First-principles data

compound; symmetry; case; theory; result; expt.
Mo; Fm-3m; -; LDA; atomic volume 15.3 Å³ per atom; Mo (Im-3m): volume = 15.58 Å³/atom (diffraction)
HfPtSe4; P2/m; (100) in-plane biaxial strain of -1.2%; PBE+D3(BJ); atomic volume 22.1 Å³ per atom; -
ordered InSb0.8As0.2; R3m; -; PET-OMat-S (machine-learned potential); atomic volume 35.2 Å³ per atom; -
SnGe3; P-3m1; -1.6% biaxial strain in the (0001) plane; RPBE; "energy relative to the unstrained structure 5.608 meV atom⁻¹; average in-plane stress (σ_xx + σ_yy)/2 (tensile > 0) -1.994 GPa"; -